Simulation summary

We ran PET-MAD-S 1.6 (machine-learned potential) on SrMgGe3 in No. 63 and found that its mean atomic volume is 23.3 Å^3/atom. When HfSiO4 in No. 141 is calculated with HSE06, the mean atomic volume is 10.7 Å^3/atom. In the lab, it shows a volume of 10.73 Å³/atom (diffraction). When Co2Pt2Rh3 in No. 8 is calculated with SevenNet-l3i5 (machine-learned potential), the mean atomic volume is 13.8 Å^3/atom. When K8NaLi3P4 in No. 44 is calculated with GGA-PBEsol, the mean atomic volume is 27.7 Å^3/atom.